Calculated properties

formula & symmetry & system & method & remark & result & experiment \\
\hline
Ba3Zr2PbO9 & P-3m1 & -2.25% biaxial strain in the (0001) plane & vdW-DF-cx & - & calculated E_gap 3.1 eV & - \\
CaLaS₂ & P4/mmm, no. 123 & - & WC & - & calculated E_gap 0.0 eV & - \\
SrZn₂O₃ & Immm, no. 71 & - & r²SCAN & - & calculated E_gap 1.8 eV & - \\
BaCaSnSb2 & Cmc21 & - & GGA-PBEsol & - & formation energy -0.8 eV/atom & - \\
CdGePBi & I2₁2₁2₁, no. 24 & - & PET-OMat-S (machine-learned potential) & - & volume per atom 29 A^3/atom & - \\
InSe & C2/m, no. 12 & (100) plane strained biaxially by -0.75% & HSE06+D3 & - & calculated E_gap 2.0 eV & unstrained InSe (layered bulk crystal, polytype not specified, R3m): band gap = 1.35 eV (optical transmission) \\
K₂NaSbS₂Se₂ & Fmm2, no. 42 & - & PET-OMAD-S+D3(BJ) (machine-learned potential) & doubtful: the cell and its end members may not have kept one structure & ΔE_mix vs. Fmm2 Na₃SbS₂Se₂ and Fmm2 K₃SbS₂Se₂ -5.048 meV/atom & - \\
Cu₂Co₂PtNi & P4/mmm, no. 123 & (001) plane strained biaxially by +0.5% & GGA-PBEsol & - & volume per atom 12 A^3/atom & - \\
Ti₂CSb & R3̄m, no. 166 & - & PET-OMat-S (machine-learned potential) & - & lowest q = 0 optical phonon frequency ν_opt (minus sign if imaginary) 90.52 1/cm & - \\
BaPtPb₃ & I4mm, no. 107 & - & WC & doubtful & density of states N(E) averaged over approximately E_F ± 0.2 eV 0.382 states/eV per atom & - \\
CaBiS₃ & C2/m, no. 12 & constrained to the CaBiSe₃ lattice & r²SCAN & without LO-TO splitting & top zone-centre optical mode 430 1/cm & - \\
PdAu₂In & I4̄m2, no. 119 & - & GGA-PBEsol & - & volume per atom 17 A^3/atom & - \\
Na3Br2Cl & Cmcm & - & GGA-PBEsol & - & formation energy -1.7 eV/atom & - \\
NaInS2 & R-3m & - & r²SCAN & - & a-axis length 3.820 Å; c lattice constant 19.86 Å; mass density 4.009 g/cm^3; mean nearest-neighbor separation 2.704 Å & a = 3.803, c = 19.89 Å (powder, X-ray diffraction) \\
AlB2-type TaB₂ & - & (101̄0) plane strained biaxially by +2.4% & GGA-PBEsol & - & lowest q = 0 optical phonon frequency ν_opt (minus sign if imaginary) 349.1 1/cm & - \\
AgCuHgSiS₄ & I4̄, no. 82 & - & r²SCAN & - & mass density 5.299 g/cm^3; mean nearest-neighbor separation 2.269 Å; a-axis length 5.574 Å; c lattice constant 10.66 Å; mean bond length between the Si site and its 4 nearest neighbours 2.145 Å & - \\
NaAlSe₂ & R3̄m, no. 166 & - & PET-OMat-S (machine-learned potential) & - & formation energy -1.0 eV/atom & - \\
InTe & C2/m, no. 12 & - & HSE06+D3(BJ) & - & calculated E_gap 1.3 eV & InTe (I4/mcm): band gap = 0.22 eV (polycrystal, optical absorption) \\
Rh2Ni2AsP & P4mm & - & PET-OMat-S (machine-learned potential) & without LO-TO splitting & top zone-centre optical mode 439 1/cm & - \\
PbMoF6 & R-3m & on the lattice of BaMoF6 & r²SCAN & - & spin polarization ratio near the Fermi energy 100 %; largest local spin magnetic moment μ_spin 1.320 μB & - \\
HfZr₄Ag & P4/mmm, no. 123 & - & HSE & doubtful: it includes the strain energy of another functional's geometry & formation energy 0.0 eV/atom & - \\
Cs₂TaOBrF₄ & I4mm, no. 107 & - & SevenNet-l3i5 (machine-learned potential) & without LO-TO splitting & top zone-centre optical mode 896 1/cm & - \\
ordered Ge₀.₇₅Sn₀.₂₅Se₀.₂₅Te₀.₇₅ & P4/mmm, no. 123 & - & OFR2 & - & volume per atom 26 A^3/atom & - \\
SrCd2O3 & Cmmm & on the lattice of SrCu2O3 & r²SCAN & - & mean nearest-neighbor separation 2.061 Å; mean bond length between the Cd site and its 4 nearest neighbours 2.019 Å & - \\
SrAlF₆ & Fm3̄m, no. 225 & (001) plane strained biaxially by +2.4% & GGA-PBEsol & - & lowest q = 0 optical phonon frequency ν_opt (minus sign if imaginary) 53.66 1/cm & - \\
ordered In₀.₈Ga₀.₂P₀.₂As₀.₈ & Imm2, no. 44 & -0.8% axial strain in the [010] direction & HSE & - & calculated E_gap 0.6 eV & - \\
Ta₄RhAu₃ & I4/mmm, no. 139 & - & SCAN & - & density of states N(E) averaged over approximately E_F ± 0.4 eV 0.591 states/eV per atom & - \\
BaPt₂Li₄ & I4/mmm, no. 139 & constrained to the BaPt₂Au₄ lattice & LDA & - & density of states N(E) averaged over approximately E_F ± 0.2 eV 0.612 states/eV per atom & - \\
Ti₆Al₃C₂N & Cm, no. 8 & - & MACE-MPA-0 (machine-learned potential) & - & formation energy -0.9 eV/atom & - \\
RuRhInSn & F4̄3m, no. 216 & - & r2SCAN+rVV10 & - & density of states N(E) averaged over approximately E_F ± 0.2 eV 0.510 states/eV per atom; mean magnitude of the group velocity on the Fermi surface 3.748 10⁵ m/s & - \\
CaF₂ & Fm3̄m, no. 225 & - & RS-DDH & - & calculated E_gap 12.2 eV & band gap = 12.0 eV \\
Ru₂Rh & P6̄m2, no. 187 & - & r²SCAN & - & volume per atom 14 A^3/atom & - \\